When Sn incorporated on the In sublattice (4-fold site) in AlInO3 [No. 8] (with 25% tin) is calculated with WC (remark: doubtful), the cell spin magnetic moment is 0.344 μ_B and the maximum local spin moment is 0.101 μ_B.
When S incorporated on the Te sublattice (next to 1 Te) in BaTe4Th [No. 12] (substitution level 1/24) is calculated with GGA-PBEsol, the substitutional energy is -0.24 eV.
When Ga4AlP4As [R3m] is calculated with SevenNet-l3i5 (machine-learned potential), the bulk modulus is 71 GPa.
We ran PET-MAD-S 1.6+D3(BJ) (machine-learned potential) on Bi4SSe3Te2 [No. 12] and found that its V/N is 30.2 Å^3/atom.
When matlockite-type BaFI [No. 129] is calculated with PET-MAD-S 1.6 (machine-learned potential), the V/N is 29.2 Å^3/atom. Measurements on it find a volume of 28.74 Å³/atom (diffraction).
We ran revPBE on Bi incorporated on the Ti sublattice in BaO6SrTiZr [No. 216] (substitution level 1/4) and found that its computed max. energy gap near EF is 1.074 eV and its computed HOMO-LUMO energy gap ΔEHL is 0.000 eV.
When a neutral Si vacancy defect (site 2 of 3) in Ge3N8Si3 [No. 6] (cell size N_atoms = 28) is calculated with GGA-PBE (remark: doubtful), the cell spin magnetic moment is 4 μ_B.
We ran HSEsol on a free-standing 2D crystal of CrH2O2 [No. 36] (1-layer) (remark: not the ground state) and found that its conduction band minimum below the vacuum level is 1.63 eV.
When Th2S3-type O3Ti2(001) (8.2-Å-thick slab) is calculated with GGA-PBEsol (remark: doubtful: it includes the strain energy of another functional's geometry), the specific surface energy is 2.00 J/m^2.
When Si substituting for Al (next to 10 Al and 3 Co) in Co2Al5 [P63/mmc] (1 in 20) is calculated with r²SCAN (remark: doubtful: the average over energy may be far from the value at the Fermi level itself, and can even change the other way), the near-Fermi-level density of states (DOS, window half-width ≈ 0.4 eV) is 0.261 states/eV per atom.
We ran LAK on a sheet of MgSnI4Br2 (remark: doubtful: it includes the strain energy of another functional's geometry) and found that its mixing enthalpy ΔH_mix with respect to MgSnBr6 and MgSnI6 in the same 2D structure is 2.806 meV/atom.
When Al2GaN4Sc [No. 6] (+1.6% in-plane biaxial strain, (001)-oriented (hexagonal parent {10-10})) is calculated with GGA-PBE, the computed max. energy gap near EF is 2.851 eV and the computed HOMO-LUMO energy gap ΔEHL is 2.851 eV.
When GeO4Sn(100) [No. 65] (9.7-Å-thick slab) is calculated with GGA-PBE, the conduction band minimum below the vacuum level is 7.05 eV.
When Ti incorporated on the W sublattice in Mn2SnW [No. 225] (with 12.5% titanium) is calculated with GGA-PBE (remark: doubtful), the near-Fermi-level density of states (DOS, window half-width ≈ 0.4 eV) is 0.563 states/eV per atom.
When Ag incorporated on the Ru sublattice in Al2Ru [No. 139] (doped at 1 in 9, biaxially strained by -0.5% in the (001) plane) is calculated with GGA-PBEsol, the substitutional energy is 2.40 eV.
We ran GGA-PBEsol on Zn incorporated on the Ga sublattice (site 1 of 4) in As3Ga4P [No. 160] (with 25% zinc) and found that its lattice parameter along the a axis is 3.928 Å, its unit-cell edge length c is 39.12 Å, its average distance from the dopant site to its 4 nearest neighbors is 2.430 Å and its lattice volume change on a per-atom basis is -1.017 %.
When Ge2HfO16Si2Sn3 [No. 1] is calculated with GGA-PBE (remark: doubtful: it includes the strain energy of another functional's geometry), the ΔEf is -1.83 eV per atom.
When Ag6InLiO4 [No. 166] is calculated with GGA-PBEsol (remark: doubtful: the cell and its end members may not have kept one structure), the mixing enthalpy with respect to R-3m LiAg3O2 and R-3m InAg3O2 is 28.40 meV/atom.
When C2ScTi [No. 166] is calculated with GGA-PBEsol, the near-Fermi-level density of states (DOS, window half-width ≈ 0.4 eV) is 0.417 states/eV per atom.
We ran rSCAN on As2GaIn2P(100) [No. 119] (8.4-Å-thick slab) and found that its ionization potential is 5.27 eV.
We ran r²SCAN on SnPbSi3Ge5 [P1] and found that its ΔEf is 0.09 eV per atom.
We ran HSEsol on a neutral Cd vacancy defect in CdHgSSe [No. 160] (cell size N_atoms = 28) and found that its computed max. energy gap near EF is 0.455 eV, its computed HOMO-LUMO energy gap ΔEHL is 0.043 eV, its cell spin magnetic moment is 2 μ_B and its maximum local spin moment is 0.218 μ_B.
When CO2(0001) [No. 152] (6.1-Å-thick slab) is calculated with PBE0@PBE, the conduction band minimum below the vacuum level is 2.89 eV.
We ran GGA-PBEsol on the (11-20) surface of MoOs [P-6m2] (9.6 Å film) and found that its near-Fermi-level density of states (DOS, window half-width ≈ 0.2 eV) is 0.797 states/eV per atom.